Simulation summary

thortveitite-type indium pyrosilicate by PET-OMAD-S (machine-learned potential) (remark: without LO-TO splitting) → highest phonon wavenumber at q = 0 (without LO–TO splitting) 1126 cm⁻¹; vs measured: highest zone-centre phonon = 1175 cm⁻¹ (infrared spectroscopy)
α-trimagnesium diantimonide, [11-20] axis strained uniaxially by -1.5% by DFT-r2SCAN (remark: without LO-TO splitting) → highest phonon wavenumber at q = 0 (without LO–TO splitting) 253 cm⁻¹
AlB2-type TiB2 [P6/mmm], +1.2% uniaxial strain along [1-100] by DFT-PBEsol (remark: without LO-TO splitting) → highest phonon wavenumber at q = 0 (without LO–TO splitting) 889 cm⁻¹
CuAu-ordered Ga2AsSb [P-4m2] by DFT-PBEsol (remark: without LO-TO splitting) → highest phonon wavenumber at q = 0 (without LO–TO splitting) 239 cm⁻¹
Pb2MgSe2Te [No. 139] by PET-MAD-S 1.6 (machine-learned potential) (remark: without LO-TO splitting) → highest phonon wavenumber at q = 0 (without LO–TO splitting) 170 cm⁻¹
Na2Te [Fm-3m], -2.4% biaxial strain in the (001) plane by DFT-PBEsol (remark: without LO-TO splitting) → highest phonon wavenumber at q = 0 (without LO–TO splitting) 159 cm⁻¹
roquesite (copper indium disulfide) by DFT-PBEsol (remark: without LO-TO splitting) → highest phonon wavenumber at q = 0 (without LO–TO splitting) 319 cm⁻¹; vs measured: highest zone-centre phonon = 328 cm⁻¹ (infrared spectroscopy)
YBi2O4Cl [No. 123] by DFT-PBEsol (remark: without LO-TO splitting) → highest phonon wavenumber at q = 0 (without LO–TO splitting) 534 cm⁻¹
NaSn [No. 123] by PET-OMAD-S (machine-learned potential) (remark: without LO-TO splitting) → highest phonon wavenumber at q = 0 (without LO–TO splitting) 169 cm⁻¹
half-Heusler MgNiBi by DFT-PBEsol (remark: without LO-TO splitting) → highest phonon wavenumber at q = 0 (without LO–TO splitting) 231 cm⁻¹
ScGaN2 [No. 156], P = 15 GPa by DFT-PBEsol (remark: without LO-TO splitting) → highest phonon wavenumber at q = 0 (without LO–TO splitting) 696 cm⁻¹
SrMgSi [P-6m2] by DFT-PBEsol (remark: without LO-TO splitting) → highest phonon wavenumber at q = 0 (without LO–TO splitting) 338 cm⁻¹
sodium yttrium sulfide [No. 166], at the lattice parameters of NaInS2 by DFT (LDA) (remark: without LO-TO splitting) → highest phonon wavenumber at q = 0 (without LO–TO splitting) 300 cm⁻¹; vs measured: unstrained NaYS2 (R-3m): highest zone-centre phonon = 279 cm⁻¹ (powder, Raman)
ScGaAl2N4 [No. 99] by MACE-MPA-0+D3(BJ) (machine-learned potential) (remark: without LO-TO splitting) → highest phonon wavenumber at q = 0 (without LO–TO splitting) 714 cm⁻¹
hcp zinc metal [No. 194], P = 12 GPa by DFT-r2SCAN (remark: without LO-TO splitting) → highest phonon wavenumber at q = 0 (without LO–TO splitting) 192 cm⁻¹; vs measured: Zn (hcp, P63/mmc) at ambient pressure: highest zone-centre phonon = 4.57 THz (80 K, Γ3+ mode)
CaZn2P2 [No. 164], P = 20 GPa by DFT-PBEsol (remark: without LO-TO splitting) → highest phonon wavenumber at q = 0 (without LO–TO splitting) 377 cm⁻¹
Hf2VTiN4 [No. 139] by DFT-PBEsol (remark: not the ground state; without LO-TO splitting) → highest phonon wavenumber at q = 0 (without LO–TO splitting) 642 cm⁻¹
Sc2InGaN4 [R-3m] by DFT-PBEsol (remark: without LO-TO splitting) → highest phonon wavenumber at q = 0 (without LO–TO splitting) 628 cm⁻¹
Ta2CuAl [P4/mmm] by PET-OMat-S (machine-learned potential) (remark: without LO-TO splitting) → highest phonon wavenumber at q = 0 (without LO–TO splitting) 317 cm⁻¹
hexagonal La2O2S [P-3m1], at 4 GPa by DFT-PBEsol (remark: without LO-TO splitting) → highest phonon wavenumber at q = 0 (without LO–TO splitting) 414 cm⁻¹
RbTlO2 [No. 166] by DFT-PBEsol (remark: without LO-TO splitting) → highest phonon wavenumber at q = 0 (without LO–TO splitting) 411 cm⁻¹
Mo3Ag [No. 221] by PET-OMat-S (machine-learned potential) (remark: without LO-TO splitting) → highest phonon wavenumber at q = 0 (without LO–TO splitting) 220 cm⁻¹
CdZn2O3 [No. 119] by DFT-PBEsol (remark: without LO-TO splitting) → highest phonon wavenumber at q = 0 (without LO–TO splitting) 512 cm⁻¹
SnSi5 [No. 119] by PET-OMAD-S (machine-learned potential) (remark: without LO-TO splitting) → highest phonon wavenumber at q = 0 (without LO–TO splitting) 472 cm⁻¹
In3PSb2 [No. 44] by PET-OMAD-S (machine-learned potential) (remark: without LO-TO splitting) → highest phonon wavenumber at q = 0 (without LO–TO splitting) 299 cm⁻¹
B2 TiRu [No. 221], +1% (110) biaxial strain by DFT-PBEsol (remark: without LO-TO splitting) → highest phonon wavenumber at q = 0 (without LO–TO splitting) 228 cm⁻¹
Ga2AlNAs2 [No. 119] by PET-OMat-S (machine-learned potential) (remark: without LO-TO splitting) → highest phonon wavenumber at q = 0 (without LO–TO splitting) 446 cm⁻¹
rhombohedral germanium(II) telluride by PET-OMAD-S (machine-learned potential) (remark: without LO-TO splitting) → highest phonon wavenumber at q = 0 (without LO–TO splitting) 108 cm⁻¹; vs measured: highest zone-centre phonon = 127 cm⁻¹ (rhombohedral ferroelectric, Raman scattering)
B2 MgLa, +2% [001] uniaxial strain, lateral dimensions fixed by DFT (LDA) (remark: without LO-TO splitting) → highest phonon wavenumber at q = 0 (without LO–TO splitting) 203 cm⁻¹
platinous sulfide [No. 131], P = 10 GPa by PET-OMAD-S (machine-learned potential) (remark: without LO-TO splitting) → highest phonon wavenumber at q = 0 (without LO–TO splitting) 505 cm⁻¹
GaAlP2 [No. 156] by DFT-PBEsol (remark: without LO-TO splitting) → highest phonon wavenumber at q = 0 (without LO–TO splitting) 436 cm⁻¹
rock-salt NaCl [Fm-3m] by optB88-vdW (remark: without LO-TO splitting) → highest phonon wavenumber at q = 0 (without LO–TO splitting) 177 cm⁻¹; vs measured: NaCl (Fm-3m): highest zone-centre phonon = 164 cm⁻¹ (film, far-infrared transmission)